scandium niobate [Cmmm, orthorhombic], +1.2% shear strain between [100] and [001] by PET-OMat-S (machine-learned potential) → E(ε) − E(0) 0.661 meV/atom, τ_shear 1.422 GPa
Ti₄InAlC₂ [P-6m2, hexagonal] by DFT (PBE) → mean density of states in a window of roughly ±0.2 eV centred on E_F 0.325 states/eV per atom
CuPdNiGa [F-43m, cubic] by DFT (PBE) → formation energy per atom -0.32 eV per atom
polar orthorhombic zirconia, -1.2% uniaxial strain along [100] by DFT (PBEsol) → V/N 11.1 Å3/atom; vs observed: unstrained ZrO2 (Pca21): volume = 11.28 Å³/atom (diffraction)
Ge7Si3 [R3m] by HSEsol → calculated minimum direct band gap 1.218 eV
Sr₂MgBiO₆ [Fm-3m, cubic] by DFT (PBE) → bulk modulus K 104 GPa
FeCo₂Si₆ [P-3m1, trigonal], +1% uniaxial strain along [0001] by PET-OMat-S (machine-learned potential) → V/N 13.0 Å3/atom
ordered Ge₀.₅₆₂₅Si₀.₄₃₇₅ [Pm, monoclinic], -2.4% biaxial strain in the (100) plane by DFT (PBEsol) → longest center-to-vertex distance in the Si coordination polyhedron 2.384 Å, strain perpendicular to the (100) plane 1.370 %
Cu4TiS4 [I-42m], -1.5% biaxial strain in the (001) plane by PET-OMAD-S+D3(BJ) (machine-learned potential) → E(ε) − E(0) 2.675 meV/atom, direction-averaged in-plane stress σ_ip (positive for tension) -1.800 GPa
LuScSi2O7 [C2], at 8 GPa by vdW-DF-cx → V/N 11.4 Å3/atom
ordered In₀.₇₅Ga₀.₂₅S [I-42m, tetragonal] by DFT (PBEsol) → softest optical mode frequency at q = 0 (negative if unstable) -47.62 cm^-1
Pb₅Hg₃S₄Se₄ [R3m, rhombohedral] by DFT (PBE) → V/N 34.2 Å3/atom
Li₂CrSe₂ [P-4m2, tetragonal] by DFT (PBEsol) (remark: without LO-TO splitting) → highest phonon wavenumber at q = 0 (without LO–TO splitting) 396 cm^-1
CoAg₂Cu [P2/m, monoclinic], +0.8% biaxial strain in the (010) plane by DFT (PBEsol) (remark: doubtful) → direction-averaged in-plane stress σ_ip (positive for tension) 1.907 GPa
Sn8SiC [Imm2] by DFT (PBE) → crystal density 5.430 g/cm³, nearest-neighbor distance averaged over all atoms 2.644 Å, unit cell dimension a 4.354 Å, b-axis lattice constant 4.364 Å, lattice constant c 31.86 Å, mean distance d_avg of the 4 nearest atoms from the Sn site 2.754 Å
LuTiO2S [P4/mmm] by DFT (PBE) → formation energy per atom -2.27 eV per atom